Simulation summary

PBE+D3(BJ) predicts that As2OTe2 (P4/nmm) (at 6 GPa) has a cell volume per atom of 20.2 Å³ per atom.
r²SCAN gives YPt2PbP (P4/nmm, No. 129) a cell volume per atom of 20.3 Å³ per atom.
Experiment gives TaNO (P21/c) a volume of 10.76 Å³/atom (diffraction). GGA-PBEsol gives β-TaNO a cell volume per atom of 10.6 Å³ per atom.
r2SCAN+rVV10 gives Y3Ga8 (Immm, No. 71) a cell volume per atom of 19.6 Å³ per atom.
GFN1-xTB (tight binding) predicts that TiSi4C5 (R3m) has a cell volume per atom of 11.3 Å³ per atom.
In the lab, unstrained Ti5Ge3 (P63/mcm) shows a volume of 16.06 Å³/atom (diffraction). MACE-MPA-0 (machine-learned potential) predicts that Ti5Ge3 (P6_3/mcm, No. 193) ((11-20) biaxial strain, ε = -2%) has a cell volume per atom of 15.8 Å³ per atom.
Experiment gives Re3B (Cmcm) at ambient pressure a volume of 12.21 Å³/atom (diffraction). PBE+rVV10L predicts that Re3B (Cmcm, No. 63) (external pressure of 8 GPa) has a cell volume per atom of 12.2 Å³ per atom.
GGA-PBE gives MoNi2 (I4/mmm) a cell volume per atom of 12.5 Å³ per atom.